Computed values

(11-20) AuSiP surface in R3m, No. 160 by r²SCAN+rVV10 -> semilocal EA 4.91 eV, semi-local DFT ionization potential (IP) 5.97 eV
RbMoSbO6 in Ima2, No. 46 by HSE -> calculated electronic band gap 4.0 eV
Ca2MgMoO6 in P2_1/c, No. 14, neutral V_O by r²SCAN (remark: unsure) -> net magnetic moment of the vacancy supercell relative to the pristine supercell 0.00 μB
NaGa(SeO4)2 in C2/m, No. 12 by r²SCAN+rVV10 -> G 35 GPa, E 86 GPa
CuAu-ordered GaSb0.5As0.5, Ga_i by a hydrogen-like model (on r²SCAN+rVV10's band mass) (remark: a hydrogen-like estimate) -> donor level below the CBM (DD-RSH-CAM) 0.00 eV, distance of the deepest charge transition level from the closer band edge, calculated with DD-RSH-CAM 0.00 eV
Ba8La15GaO32 in R-3m, No. 166, no spin by HSE -> crystal density 5.61 g cm⁻³
Ca2MgWO6 in P21/c by r²SCAN -> calculated electronic band gap 3.8 eV
KBiCu2S3 in P-1, No. 2 by r²SCAN+rVV10 -> mean atomic volume 22 A^3/atom
tetragonal LaBiOS2 by optB86b-vdW -> crystal density 6.25 g cm⁻³, energy relative to competing phases 1 meV atom⁻¹
InGaAsP in R3m by r²SCAN -> formation energy from the elements -0.4 eV per atom
TaNbS4 in Pm, (001) surface by RPBE -> RPBE-calculated hydrogen adsorption energy ΔE_H* 0.08 eV
Fe23O25 in P-1, No. 2 by r²SCAN+U -> mean atomic volume 10 A^3/atom
Sr2CaWO6 in P2_1/c, No. 14 by a hybrid's calculation of manganese's light (HSE06 ΔSCF on r²SCAN+U's structure, scaled to measurement) -> Mn²⁺ emission energy 1.93 eV
TaPd2 in Immm, No. 71 by r²SCAN -> bulk modulus B0 225 GPa
Ba2SrUO6 in R-3 by a fit to the RPA's screening (on r²SCAN's bands) -> range-separation parameter 1.37 Å⁻¹
ordered Hf0.5Zr0.5O2 in P2_1, No. 4 by the study of doping limits (r²SCAN, against HSE06's band edges) -> p-type doping limit above the VBM 0.99 eV
Sb8Se3 in R-3m by r²SCAN+D4 -> crystal density 6.21 g cm⁻³, energy relative to competing phases 22 meV atom⁻¹, D(EF) 0.06 per eV per atom
Ga4Al2O9 in P-3c1, No. 165 by HSE -> calculated minimum direct band gap 5.70 eV, calculated Eg (with SOC) 5.56 eV
CsYCdTe3 in Cmcm, No. 63 by HSE -> calculated electronic band gap 2.3 eV
Tl3GdI6 in P2_1/c, No. 14 by PBEsol ΔSCF, scaled to measurement -> estimated E_abs (Ce³⁺, lowest 4f→5d) 3.27 eV
AgBiI4 in Imma, No. 74 by HSE -> calculated electronic band gap 1.8 eV [observed: AgBiI4 (rudorffite, hexagonal setting, R-3m): band gap = 1.72 eV (powder, UV-vis diffuse reflectance)]
(011) TiSn2 surface in Fddd, No. 70 by the study of adsorption in HSE06 (starting from r²SCAN's structures) -> adsorption energy E_ads of O at the HSE06 level -0.90 eV
(310) TaPd5 surface in C2/m, No. 12 by r²SCAN -> E_vac − EF 4.8 eV
Zr2TcRu in Fm-3m, (111) surface by r²SCAN -> γ_surf 2.6 J m⁻²
Hf2AuN in P6_3/mmc, No. 194, Si_i by r²SCAN -> Eb of one added Si atom 1.04 eV, relaxation volume of one Si interstitial 9.3 Å^3, change in the cell's net magnetic moment due to a single silicon interstitial 0.00 μB
Cu2CdSiTe2Se2 in Fmm2, No. 42 by r²SCAN+rVV10 -> calculated electronic band gap 0.6 eV
Ni5S8 in F-43m, No. 216 by r²SCAN+rVV10 -> net magnetization 0.0 μB per atom
(40-1) Th2CI3 surface in C2/m, No. 12 by r²SCAN+D4 -> E_vac − EF 3.6 eV
(10-14) CsNdTe2 surface in R-3m, No. 166 by the study of adsorption in HSE06 (starting from r²SCAN+rVV10's structures) -> E_ads of CO (HSE06) -0.39 eV
Li2CoSn3O8 in R-3m by r²SCAN (remark: the magnetic order is undecided) -> largest atomic magnetic moment 2.59 μB, Js 0.21 T, min(E_non-FM) − EFM -3 meV per magnetic atom
KInO2 in R-3m by r²SCAN -> crystal density 5.33 g cm⁻³, energy relative to competing phases -117 meV atom⁻¹, cohesion energy 4.05 eV per atom
Ba2Al7Si in P-4m2, No. 115 by r²SCAN -> net magnetization 0.0 μB per atom